Calculations on Y$_{3}$Sc$_{2}$SiTe$_{5}$ [C2/m] (biaxially strained by -0.8% in the (010) plane) with HSE06 hybrid DFT yield an average volume per atom of 29.0 Å³ per atom. With r2SCAN-L, we obtain for Nb$_{2}$Au$_{3}$ [I4/mmm] an average volume per atom of 17.7 Å³ per atom. Calculations on TiSe$_{2}$ [P6$_{3}$mc] with r2SCAN+D3(BJ) yield an average volume per atom of 22.2 Å³ per atom. As measured, TiSe2 (P-3m1) has a volume of 21.80 Å³/atom (diffraction). With HSE06 hybrid DFT, we obtain for Ni$_{8}$Li [I4/mmm] an average volume per atom of 11.1 Å³ per atom. With r2SCAN+D3(BJ), we obtain for C$_{28}$H$_{30}$O$_{2}$S$_{2}$ [P$\bar{1}$] (external pressure of 4 GPa) (remark: doubtful: the cell isn't fully relaxed) an average volume per atom of 7.7 Å³ per atom. Measurements on C28H30O2S2 (P-1) at ambient pressure find a volume of 9.95 Å³/atom (293 K, diffraction). With rev-vdW-DF2, we obtain for SiS2 [Pa-3] an average volume per atom of 15.8 Å³ per atom. In the lab, SiS2 (I-42d) shows a volume of 21.34 Å³/atom (diffraction). Calculations on BaAl$_{4}$S$_{7}$ [C2/c] with r2SCAN meta-GGA yield an average volume per atom of 25.2 Å³ per atom. Experimentally, BaAl4S7 (Pmn21) has a volume of 22.61 Å³/atom (293 K, diffraction). With HSE06 hybrid DFT, we obtain for Mg$_{2}$Sc$_{6}$O [Fm$\bar{3}$m] (biaxially strained by -4.5% in the (110) plane) an average volume per atom of 19.6 Å³ per atom.